Simulation summary

Q: What does PET-MAD-S 1.6 (machine-learned potential) give for K2NiF4-type Ba2O4Zr?
A: The V/N is 17 Å³/atom.
Experimentally, Ba2O4Zr (I4/mmm) has a volume of 17.16 Å³/atom (diffraction).

Task: estimate the WC result for In2Al3P4As (R3m).
Answer: theoretical smallest direct gap 0.875 eV